Simulation summary

HSE03 run on WTeSe, atomically thin sheet, in-plane strain: +0.75%, biaxial finished: calculated bandgap energy = 1.70 eV
PW91 run on In2Ga2As3Sb (space group R3m) finished: calculated bandgap energy = 0.00 eV
GGA-PBE run on WMoSTe3 (space group P3m1), +2% uniaxial deformation along [1-100] finished: calculated bandgap energy = 0.23 eV
GW (G0W0 from PBE) run on AgI (space group Fm-3m) finished: calculated bandgap energy = 1.60 eV; vs experiment: AgI (P63mc): band gap 2.8 eV
GGA-PBEsol run on InN, (11-20) plane strained biaxially by -2.25%, remaining dimensions unchanged finished: calculated bandgap energy = 0.00 eV; vs experiment: unstrained InN (P63mc): band gap 0.7 eV (300 K, direct)
HSE06@PBE run on BaPbZr2O6 (space group Pmm2) finished: calculated bandgap energy = 4.82 eV
r²SCAN+SOC run on wurtzite CdSe (space group P63mc) finished: calculated bandgap energy = 0.99 eV; vs experiment: band gap 1.74 eV (hexagonal)
rev-vdW-DF2 run on GaAlN2 (space group P3m1), on the lattice of InAlN2 finished: calculated bandgap energy = 1.41 eV
GGA-PBE run on Zr3TaSi8 (space group C222) finished: calculated bandgap energy = 0.00 eV
GGA-PBEsol run on AgGaSeTe (space group P4mm) finished: calculated bandgap energy = 0.00 eV
GGA-PBE run on CaPtCdSn (space group Amm2), +3% biaxial strain parallel to (010) finished: calculated bandgap energy = 0.00 eV
GGA-PBEsol run on YZnPO (space group R-3m) finished: calculated bandgap energy = 1.19 eV
GW (G0W0 from PBE) run on Al3P2As (space group Imm2), +1.6% biaxial strain parallel to (001) finished: calculated bandgap energy = 2.03 eV
GLLB-SC run on ordered Sn0.75Ge0.25O (space group C2/m) finished: calculated bandgap energy = 2.95 eV
PBE0@PBE run on Cd3Zn3S5Se (space group Cm), -0.5% biaxial strain parallel to (001) finished: calculated bandgap energy = 3.08 eV
PBE+U run on HfTiV2O8 (space group Pm) finished: calculated bandgap energy = 0.83 eV
HSE06@PBE run on Cd3ZnSe4 (space group P-43m), on the lattice of Cd3ZnS4 finished: calculated bandgap energy = 1.85 eV
r2SCAN meta-GGA run on MoO3, atomically thin sheet finished: calculated bandgap energy = 2.21 eV
GGA-PBEsol run on K2AuBiI6 (space group Fm-3m) finished: calculated bandgap energy = 0.00 eV
HSE06 hybrid DFT run on LiNbO3-type ZnTiO3 finished: calculated bandgap energy = 4.46 eV; vs experiment: ZnTiO3 (R-3): band gap 3.06 eV
HSE06 hybrid DFT run on Na2Pb6BiSbO12 (space group R-3) finished: calculated bandgap energy = 2.07 eV
GGA-PBE run on Na2HfWO6 (space group C2) finished: calculated bandgap energy = 3.50 eV
GGA-PBEsol run on ordered Ta0.25Nb0.75N (space group Pmm2) finished: calculated bandgap energy = 0.35 eV
WC run on Lu2In3Sn3 (space group Pmm2) finished: calculated bandgap energy = 0.00 eV